DFT results

According to optB88-vdW, a (010)-oriented orthorhombic Sc7Ge2Te2 surface (space group Imm2, #44) (13.7-Å-thick slab) has a work function of 3.83 eV.
According to PBEsol, a (001)-oriented tetragonal CuNb2 surface (space group P4/nmm, #129) (9.0-Å-thick slab) has a density of states within about 0.2 eV of the Fermi level of 1.078 states/eV per atom.
At the HSE06 level, a (001)-oriented tetragonal Au2Y surface (space group I4/mmm, #139) (13.4-Å-thick slab) shows a density of states within about 0.2 eV of the Fermi level of 0.535 states/eV per atom.
At the LDA level, a (10-11)-oriented rhombohedral Zn3Ni2Ti2 surface (space group R-3m, #166) (10.7-Å-thick slab) shows a work function of 3.44 eV.
According to vdW-DF2, a (100)-oriented tetragonal Ga2NiRuCa surface (space group I-4m2, #119) (6.2-Å-thick slab) has a density of states within about 0.2 eV of the Fermi level of 0.573 states/eV per atom.
At the r2SCAN level, a (110)-oriented tetragonal AgRuTi4 surface (space group P4/mmm, #123) (8.5-Å-thick slab) shows a work function of 4.11 eV.
At the r2SCAN level, triclinic Zn3MgCdO5 (space group P1, #1) shows a volume of 12.6 Å³ per atom.
According to LDA, a neutral Mg monovacancy (V_Mg) (site 2 of 2) in orthorhombic MgS (space group Pmmn, #59) (72-atom host supercell) has a calculated widest gap near the Fermi level of 2.693 eV and a calculated gap between filled and empty levels of 0.000 eV.
At the PET-MAD-S 1.6 (machine-learned potential) level, a (11-20)-oriented rhombohedral Hg2Cd2STe3 surface (space group R3m, #160) (9.0-Å-thick slab) shows a surface energy of 0.19 J/m².
According to SOGGA11, substitutional Mo on the Hf site (Mo_Hf) (site 1 of 3) in rhombohedral VTi3Hf3N7 (space group R3m, #160) (16.7% Mo substitution) has a density of states within about 0.4 eV of the Fermi level of 0.465 states/eV per atom.
At the PBEsol level, substitutional Ga on the Pt site (Ga_Pt) (site 3 of 3) in tetragonal AuPt5 (space group P4/mmm, #123) (sublattice concentration 1/20) shows a density of states within about 0.4 eV of the Fermi level of 1.157 states/eV per atom.
At the WC level, Tl2HgSnSe4 (space group I-42m) shows a calculated widest gap near the Fermi level of 0.704 eV and a calculated gap between filled and empty levels of 0.704 eV. Experiment gives it a band gap of 1.26 eV.
According to PBEsol, CdNb2O6 (space group Amm2) (remark: doubtful) has a hole mass (harmonic mean over directions) of 2.990 m_e.
According to r2SCAN, a (110)-oriented orthorhombic Au3Pt surface (space group Pmmm, #47) (11.6-Å-thick slab) has a density of states within about 0.2 eV of the Fermi level of 0.351 states/eV per atom.
According to BEEF-vdW, a (110)-oriented tetragonal Zn2Sr3Ba surface (space group P4mm, #99) (11.1-Å-thick slab) (remark: doubtful) has a density of states within about 0.2 eV of the Fermi level of 1.156 states/eV per atom.
At the ωB97X level, tetragonal GaCuSe2 (space group I-42m, #121) shows a calculated band gap of 6.50 eV. As measured, GaCuSe2 (I-42d) has a band gap of 1.6 eV.